Computed values

Q: What does PBEsol give for a (001)-oriented film of In2Zr (roughly 14 angstroms thick)?
A: The work function φ is 3.89 eV.

Task: estimate the HSE06 result for the (110) surface of tetragonal OSZn2 (I-42d) (film thickness 8.7 Å).
Answer: ionization energy 6.62 eV

Task: estimate the r2SCAN result for the (111) surface of cubic Cu3Si (Pm-3m) (film thickness 10.4 Å).
Answer: work function φ 4.87 eV

Task: estimate the OFR2 result for RhCoCu2Al6 (P3m1).
Answer: electronic density of states near the Fermi level (within about 0.4 eV) 0.350 states/eV per atom

Task: estimate the TM result for ReO3-type F3Ti.
Answer: electronic density of states near the Fermi level (within about 0.4 eV) 0.549 states/eV per atom, degree of spin polarisation around E_F 98.05 % and largest local spin magnetic moment μ_spin 0.914 Bohr magnetons

Task: estimate the LDA result for monoclinic Ag2F10Mg3Zn (Cm) (remark: doubtful).
Answer: reciprocal of the direction-averaged inverse hole effective mass 3.590 m_e

Task: estimate the PBEsol result for Y5PdAl4 (P4/mmm).
Answer: formation energy -0.52 eV per atom

Task: estimate the HSE06 result for Ta substituting for Mn in L12 MnPt3 (Pm-3m) (1 in 8).
Answer: degree of spin polarisation around E_F 5.65 %, cell spin magnetic moment 37.74 Bohr magnetons and largest local spin magnetic moment μ_spin 4.393 Bohr magnetons

Task: estimate the HSE06+D3(BJ) result for a two-dimensional (2D) nanosheet of monoclinic PtSe8Sn2Ta (Pm) (1-layer).
Answer: electronic density of states near the Fermi level (within about 0.2 eV) 0.203 states/eV per atom

Q: What does PBEsol give for the (10-10) surface of hexagonal GaHf2Mn3 (P6_3/mmc) (film thickness 8.5 Å)?
A: The surface energy γ is 2.77 J/m^2.

Q: What does r2SCAN give for a neutral Ge vacancy (next to 1 Ge, 2 Si and 1 Sn) in Sn5Ge3Si4 (P1) (24-atom cell)?
A: The average outward displacement of the defect's nearest neighbors is -0.558 Å and the greatest distance moved by any host atom is 2.005 Å.

Task: estimate the r2SCAN result for the (100) surface of HfPtNiZn (I-4m2) (7.9 Å film).
Answer: surface energy γ 1.97 J/m^2

Q: What does r²SCAN+rVV10 give for the point defect Zn_Cu (next to 2 Ag and 10 Cu) in orthorhombic Ag2Cu5Ni (Pmmm) (1/20 substitution)?
A: The substitution energy E_sub is -0.38 eV.

Q: What does PBEsol give for Na3CoO2 (P42/mnm)?
A: The largest local spin magnetic moment μ_spin is 1.639 Bohr magnetons.

Task: estimate the HSE06 result for S substituting for Se (site 3 of 4) in Pb2SnSe3 (P2/m) (1 in 12) (remark: doubtful: the cells may differ in a second way, such as a distortion that only some of them made, so their differences needn't come from the stated change).
Answer: substitution energy E_sub 0.07 eV

Q: What does BEEF-vdW give for tetragonal ordered Ta2W2.5Mo0.5 (P4/mmm)?
A: The electronic density of states near the Fermi level (within about 0.2 eV) is 0.547 states/eV per atom.

Task: estimate the PBEsol result for monoclinic Ta10W (C2/m).
Answer: electronic density of states near the Fermi level (within about 0.4 eV) 1.215 states/eV per atom

Q: What does HSE06 give for the (10-10) surface of trigonal NiPdSn2 (P-3m1) (film thickness 10.4 Å) (remark: doubtful: it includes the strain energy of another functional's geometry)?
A: The surface energy γ is 1.07 J/m^2.

Task: estimate the r2SCAN result for tetragonal CoGe2Ti2 (P4/mbm).
Answer: electronic density of states near the Fermi level (within about 0.2 eV) 0.523 states/eV per atom

Task: estimate the r2SCAN result for the point defect Nb_Si in tetragonal S2Si (I-42d) (1/8 substitution).
Answer: cell spin magnetic moment 1 Bohr magnetons and largest local spin magnetic moment μ_spin 0.603 Bohr magnetons

Task: estimate the PBEsol+D3(BJ) result for the point defect Sn_P in tetragonal CuPS3 (P4_2/mnm) (1/8 substitution).
Answer: calculated largest eigenvalue gap in the neighborhood of the Fermi level 1.142 eV and calculated ε(lowest unoccupied) − ε(highest occupied) 0.000 eV
When undoped CuPS3 (P42/mnm) is measured, the band gap is 2.2 eV (298 K, UV-vis diffuse reflectance).

Task: estimate the r2SCAN result for orthorhombic O12Pb3SrTi4 (Amm2).
Answer: cell length a 7.733 Å, cell parameter along the b axis 7.717 Å and lattice parameter c 8.632 Å

Q: What does PBEsol give for ZrTa4C5 (I4/mmm)?
A: The electronic density of states near the Fermi level (within about 0.4 eV) is 0.297 states/eV per atom.

Q: What does TM give for tetragonal NbTa4W (P4/mmm)?
A: The calculated E_g is 0.00 eV.